[PBE] TaCr2 (P63/mmc), at 10 GPa: D(E) averaged from about 0.4 eV below to about 0.4 eV above E_F = 0.928 states/eV per atom
[SevenNet-0 (machine-learned potential)] Al₇N₂P₃As₂ (Cm): lowest ω_opt(Γ) (< 0 if imaginary) = 84.77 cm⁻¹
[r²SCAN] In₃N₂Sb (Imm2): E_f = 0.06 eV per atom
[LAK] SnCSi₆ (R3m): calculated band gap E_g = 0.00 eV
[r²SCAN] NaCuGaS3 (Imm2) (remark: doubtful: it includes the strain energy of another functional's geometry): E_f = -0.41 eV per atom
[HSE06] tin diselenide, atomically thin sheet, on the lattice of SnS2: calculated E_g^dir = 1.780 eV
[WC] BaPbO₂ (P4/mmm): reciprocal of the direction-averaged inverse hole effective mass = 0.194 m_e
[PBE] purple plague (AuAl₂) (Fm3̄m), at 3 GPa: average volume per atom = 18.1 A^3/atom [measured: AuAl2 (Fm-3m) at ambient pressure: volume = 18.00 Å³/atom (diffraction)]
[LDA] GeSnS₂ (P4mm): average volume per atom = 21.4 A^3/atom
[MACE-MPA-0 (machine-learned potential)] Sn₅C₄Ge (R3m) (remark: doubtful: it includes the strain energy of another functional's geometry): E_f = 0.70 eV per atom
[SevenNet-0 (machine-learned potential)] WVN₂ (P3̄m1): Hill shear modulus = 136.4 GPa, E_VRH = 364.8 GPa, elastic stiffness constant C11 = 570.8 GPa, elastic stiffness constant C12 = 336.1 GPa, elastic stiffness constant C13 = 212.5 GPa, elastic stiffness constant C33 = 697.9 GPa
[HSE06@PBE] GaAlAsSb (R3m), +3% biaxial strain in the (0001) plane, other dimensions held: calculated band gap E_g = 0.72 eV
[LDA] Na₃Au (Fm3̄m) (remark: without LO-TO splitting): highest Γ-point phonon frequency = 187 cm⁻¹
[PBEsol] WMoGe₂Si₂ (P4/mmm): D(E) averaged from about 0.2 eV below to about 0.2 eV above E_F = 0.145 states/eV per atom, ħω_p (directional average) = 2.598 eV, bare in-plane plasma frequency ω_p,ab = 2.378 eV, free-carrier plasma energy in the c direction = 2.990 eV, (ρλ)_avg over directions = 46.29 10⁻¹⁶ Ω m², basal-plane ρλ = 53.39 10⁻¹⁶ Ω m²
[LAK] In₅Sb₄As (Imm2) (remark: doubtful: it includes the strain energy of another functional's geometry): E_f = -0.35 eV per atom
[MACE-MPA-0+D3(BJ) (machine-learned potential)] InAl₅Sb₆ (P31m): average volume per atom = 29.8 A^3/atom